First-principles data

Compound, Space group, Case, Theory, Remark, Result, experiment
ZrSc₆S₈, #225, "sulfur-site chlorine (6-fold site), on 1 of 32 sublattice sites", DFT-r2SCAN, doubtful, ΔE_sub 1.3 eV, -
Ni₂RhFe, #139, "(100) slab, d_slab = 3.6 Å", PBEsol+SOC, -, surface energy σ 2.5 J m⁻², -
Sr2Cu2ZnO2S2, I4/mmm, "(100) surface, 6.0 Å film", r2SCAN+D3(BJ)-ATM, -, E_vac − E_CBM 3.0 eV, -
PbLi₂O₃, #15, "(010) slab, d_slab = 13.9 Å", DFT-PBEsol, -, ionization potential (IP) 5.4 eV, -
AlAgS₂, #156, "silver-site sodium, 25% Na-doped", evGW@r2SCAN, -, theoretical largest gap near EF 3.321 eV; theoretical occupied-unoccupied gap 3.321 eV, "undoped AlAgS2 (I-42d): band gap = 3.13 eV (single crystal, room-temperature gap)"
AlNaSe₂, #140, -, HISS, -, theoretical direct band gap 4.030 eV, -
NiTeS, #156, -, r2SCAN+D3(BJ), -, theoretical energy band gap 0.0 eV, -
Cu3Au-type Ir₃Nb, -, "niobium-site iron, on 1 of 8 sublattice sites", DFT-r2SCAN, -, ΔE_sub 2.3 eV, -
Zn₅MgS₃Se₃, #8, -, DFT-HSE06, doubtful: it includes the strain energy of another functional's geometry, enthalpy of formation -1.0 eV atom⁻¹, -
AlCoMn₂Sc₂, #12, -, DFT-PBEsol, -, atomic volume 14 Å3/atom, -
VTi₃S₈, #71, -, DFT-HSE06, -, theoretical energy band gap 0.0 eV, -
CdCu₂SiS₂Se₂, #5, "cadmium-site gallium, on 1 of 4 sublattice sites", DFT-HSE06, doubtful: it includes the strain energy of another functional's geometry, ΔE_sub 1.2 eV, -
NiCu₄Si₂S₇, #1, -, DFT-PBEsol, -, a-axis lattice constant 5.200 Å; lattice constant b 6.256 Å; unit-cell edge length c 8.061 Å, -
RuMnBaP₂, #119, "(100) slab, d_slab = 7.8 Å", PBEsol+DMFT, -, maximum PM-phase persistent d-shell moment 3.191 μB; max. instantaneous d moment 3.392 μB, -
Li₂RbF₃, #71, -, DFT-PBEsol, -, CBM effective mass 0.56 m_e, -
TiHf₃S₄Se₄, #164, -, r2SCAN+D3(BJ), -, a-axis lattice constant 3.642 Å; unit-cell edge length c 24.02 Å, -
Na₄Cd₄P₂BiSb, #6, -, DFT-PBEsol, -, GH 17.69 GPa; E_VRH 46.35 GPa; maximum zone-centre phonon frequency ω_max of the modelled cell 265.0 1/cm; formation energy referenced to the R3m phases of Na₂Cd₂PSb and Na₂Cd₂PBi 0.758 meV per atom; ν (Hill average) 0.310; vL (polycrystal) 3.506 km s⁻¹, -
GaGe2Sb, I-42d, "(110) surface, 10.4 Å film", PBEsol+D3(BJ), -, electronic DOS in a window of about ±0.2 eV centered on the Fermi energy 0.170 states/eV per atom, -
orthorhombic AlYO₃, -, "aluminum-site tungsten, on 1 of 8 sublattice sites", DFT (LDA), "doubtful: differences from other cells or methods may come from unequal k-meshes, smearings or other settings", largest atomic spin magnetic moment 1.767 μB, -
Ga₂Ti₆As, #189, "(101̄0) slab, d_slab = 12.1 Å", DFT-PBEsol, -, surface energy σ 2.3 J m⁻², -
Zn₃YMg₃, #176, "(0001) slab, d_slab = 9.1 Å", DFT-HSE06, doubtful, electronic DOS in a window of about ±0.2 eV centered on the Fermi energy 0.538 states/eV per atom, -
Ta₂Ti₂C₃, #12, -, DFT-r2SCAN, -, a-axis lattice constant 10.37 Å; lattice constant b 3.117 Å; unit-cell edge length c 5.326 Å; density 9.729 g cm⁻³; ⟨dNN⟩ 2.128 Å; conventional unit cell angle β 101.7 °, -
Ta5Mo, C2/m, -, r2SCAN+SOC, -, theoretical energy band gap 0.0 eV, -
Ba2PtCuSb2, P-6m2, "Ge substituting for Sb (next to 3 Pt), 1 in 8", DFT-r2SCAN, -, ΔE_sub 0.8 eV, -